Calculated properties

DFT (r2SCAN) predicts that Ag2CdGeS2Se2 (C2) has an atomic volume of 24.6 Å³ per atom. PET-OMAD-S (machine-learned potential) predicts that Ga4BP4Sb (R3m, #160) (at p = 3 GPa) has a lowest zone-center optical phonon frequency (negative if imaginary) of 36.88 1/cm. DFT (PBEsol) predicts that BaSr3Cd2Sb4 (Cm, #8) (remark: doubtful) has an ε(0) of 18.4. hybrid DFT (HSE06) predicts that Ba2TlSbO6 (I4/m, #87) (at p = 12 GPa) has an atomic volume of 13.7 Å³ per atom. DFT (PBEsol) gives In5GaP5As (P3m1, #156) (+1% biaxial strain parallel to (11-20)) an E(ε) − E(0) of 2.012 meV atom⁻¹ and an average in-plane stress (tensile positive) of 1.245 GPa. DFT (PBEsol) gives SnSi4C5 (R3m, #160) a calculated electronic band gap of 0.32 eV. SCAN+rVV10 gives BaLa2SnO6 (R3) an enthalpy of formation of -3.06 eV per atom. optB88-vdW gives Ta2Co (I4/mcm, #140) (-2% biaxial strain parallel to (110)) (remark: doubtful: the average over energy may be far from the value at the Fermi level itself, and can even change the other way) a DOS within ~0.2 eV of E_F of 0.824 states/eV per atom. MACE-MPA-0 (machine-learned potential) predicts that Cu3Au-type Au3Li has an atomic volume of 16.9 Å³ per atom. As measured, it has a volume of 15.68 Å³/atom (diffraction). r2SCAN+rVV10 predicts that SnHgSeTe (P-6m2, #187) (remark: without LO-TO splitting) has a top zone-centre optical mode of 148 1/cm. MACE-MPA-0 (machine-learned potential) gives MnCo2Ge (Fm-3m, #225) ([111] axis strained uniaxially by +1.6%) an E(ε) − E(0) of 2.871 meV atom⁻¹ and a uniaxial stress σ (positive in tension) of 4.742 GPa. DFT (r2SCAN) predicts that TiPt6Si4 (P-6m2) has a crystallographic density D_x of 13.38 g/cm³, an average distance from each atom to its closest neighbor of 2.435 angstrom, an a-axis length of 7.207 angstrom, a lattice parameter c of 3.673 angstrom and an average distance from the Ti site to its 12 nearest neighbors of 2.956 angstrom.